Computed values

Pb$_{3}$Bi$_{2}$S$_{6}$ (Cmcm)
functional: r2SCAN+D4
average volume per atom: 26.0 Å^3/atom
measured: volume = 25.89 Å³/atom (diffraction)

LiBaB$_{9}$O$_{15}$ (R$\bar{3}$c)
functional: PBEsol
enthalpy of formation: -2.59 eV atom⁻¹

tetragonal potassium azide, on the r2SCAN structure
functional: HSE06
remark: on the structure from r²SCAN
high-frequency dielectric constant ε$_{∞}$: 2.47
measured: electronic permittivity = 2.3

Bi$_{2}$I$_{4}$O$_{13}$ (P2$_{1}$2$_{1}$2$_{1}$), on the r2SCAN structure
functional: G0W0@r2SCAN, plus r2SCAN's shift by spin-orbit coupling
computed VBM–CBM gap: 4.64 eV